Calculated properties

Q: What does MS0 give for Au2 In1 Ni1 [P4/mmm] (on the lattice of PdAu2In)?
A: The magnetization M is 0.1 Bohr magnetons per atom.

Q: What does r²SCAN give for ordered Mg0.5Cd0.5Sc4Zr [I4/mmm]?
A: The mean atomic volume is 24 Å³ per atom.

Q: What does r²SCAN give for HfNb2Mo [P4/mmm] (+4.5% shear strain between [001] and [100])?
A: The lowest q = 0 optical phonon frequency ν_opt (minus sign if imaginary) is 105.8 1/cm.

Task: estimate the GW (G₀W₀@HSE06) result for F4 H2 Hg1 [C2/m] (at 3 GPa).
Answer: calculated minimum vertical band gap 6.357 eV

Task: estimate the r²SCAN result for C1 Hf1 N3 Zr3 [I4mm].
Answer: electronic density of states near the Fermi level (within about 0.2 eV) 0.263 states/eV per atom

Q: What does GGA-PBEsol give for HgBe3Se3Te [P3m1] (remark: without LO-TO splitting)?
A: The highest-frequency Γ mode without LO–TO splitting is 537 1/cm.

Task: estimate the PET-OMat-S+D3(BJ) (machine-learned potential) result for Li1 Na2 S4 Ta1 [P-42m] (+2% uniaxial strain along [100], other dimensions held).
Answer: strain-induced change in total energy 1.169 meV atom⁻¹ and applied uniaxial stress (σ > 0 for tension) 0.531 GPa

Task: estimate the LAK result for Ir1 Ni1 Ta1 Zn1 [I-4m2].
Answer: electronic density of states near the Fermi level (within about 0.2 eV) 0.209 states/eV per atom and ⟨v_F⟩ 2.756 10⁵ m/s

Task: estimate the HSE06+D3(BJ) result for CAl4Cl6O [R3m].
Answer: calculated band gap 3.3 eV

Q: What does r²SCAN give for Al2 Ge1 Mg1 O6 [R3]?
A: The crystal density is 4.540 g/cc, the average nearest-neighbor distance is 1.873 angstrom, the a-axis lattice constant is 4.864 angstrom, the lattice constant c is 13.22 angstrom and the average of the 6 shortest interatomic distances from the Ge site is 1.904 angstrom.

In the lab, Ba1 Cu2 O2 (I41/amd) shows a volume of 16.48 Å³/atom (diffraction).
Task: estimate the SevenNet-0+D3(BJ) (machine-learned potential) result for Ba1 Cu2 O2 [I41/amd].
Answer: mean atomic volume 16 Å³ per atom

Task: estimate the PET-OMAD-S (machine-learned potential) result for As1 Mg3 P7 Sr2 [Cm].
Answer: bulk elastic modulus 56 GPa

Task: estimate the LDA result for Bi1 I1 Li2 O6 [Fm-3m].
Answer: lowest q = 0 optical phonon frequency ν_opt (minus sign if imaginary) -228.6 1/cm

Task: estimate the r²SCAN result for Cr1 Ni8 V1 [P4/m] (+2.4% biaxial strain in the (001) plane) (remark: without LO-TO splitting).
Answer: highest-frequency Γ mode without LO–TO splitting 273 1/cm

Task: estimate the MS0 result for Au6 Ca1 Pd1 [I4/mmm].
Answer: mean atomic volume 17 Å³ per atom

Task: estimate the r²SCAN+D3(BJ) result for SeICl [P1].
Answer: mean atomic volume 37 Å³ per atom